How well do first-principles methods describe quadruple perovskite CaMn3V4O12?

Lattice constant a: calculated: GGA-PBE 7.433 Å; r²SCAN 7.374 Å | experiment: 7.407 Å (cubic AA'3B4O12-type perovskite); 7.408 Å (powder, X-ray diffraction)